compound; space group; functional; average volume per atom [A^3/atom]; observed
HfTaO3N; Cm; DFT-r2SCAN; 12; -
BaHg3Po4; I-42m; r2SCAN+rVV10; 36; -
AgSbS2; R-3; r2SCAN+rVV10; 23; AgSbS2 (C2/c): volume 23.17 Å³/atom (diffraction)
Cs2WO3(SeO3); Pnma; DFT-HSE06; 20; -
Au4Sn; R-3m; r2SCAN+rVV10; 20; -
MgCd2GeTe2Se2; R3m; r2SCAN+rVV10; 29; -
Mo2SiSe2S4; P2_1/c; r2SCAN+rVV10; 23; -
BaCd2Sb2; I4_1/amd; DFT-r2SCAN; 38; -
Zr3PtAl2N; Fd-3m; DFT-PBEsol; 16; -
TiNb3Te3I5; R3m; r2SCAN+rVV10; 29; -
Bi3Ni2TaO9; P21/c; r2SCAN+U; 12; -
tetragonal SnP; -; DFT-PBEsol; 22; -
Ta2Ru4CuGe; P4/mmm; DFT-r2SCAN; 14; -
Lu2PdC3; P4/nmm; DFT-r2SCAN; 14; -
FeB-type HfSi; -; DFT-r2SCAN; 17; volume 16.97 Å³/atom (diffraction)
V4Be2C5; P-3m1; DFT-r2SCAN; 8; -